formula & symmetry & system & functional & result & experiment \\
\hline
Ru5Al6 & Immm & - & DFT (r2SCAN) & density 7.07 g/cm³; energy above competing phases 108 meV/atom; cohesive energy 5.45 eV/atom; states at Fermi level 0.62 per eV per atom & - \\
La2Tm3Ru2 & P-1 & (111) surface & DFT (PBEsol) & surface energy 1.0 J/m2 & - \\
bismuth indate (BiInO3) & #148 & - & vdW-DF3-opt2 & volume 15 Å³/atom & BiInO3 (Pna21): volume = 13.99 Å³/atom (diffraction) \\
Cu4ScP2 & #136 & - & DFT (r2SCAN) & density 6.47 g/cm³; energy above competing phases 8 meV/atom; cohesive energy 4.31 eV/atom; states at Fermi level 0.24 per eV per atom & - \\
PtPdSe2 & #131 & - & DFT (r2SCAN) & net moment 0.0 μB/atom & - \\
Al2In2PtPd7 & #25 & - & r2SCAN+rVV10 & density 11.14 g/cm³; energy above competing phases 17 meV/atom; cohesive energy 4.87 eV/atom; states at Fermi level 0.27 per eV per atom & - \\
Pd5Sb & #12 & - & DFT (r2SCAN) & energy of formation -0.3 eV/atom & - \\
Ti4Co7Si4 & Fd-3m & - & DFT (r2SCAN) & largest atomic moment 0.97 μB; magnetisation 0.32 T; size of the spin polarisation at Fermi level 100 %; lead of parallel spins over the best other order 23 meV per magnetic atom & - \\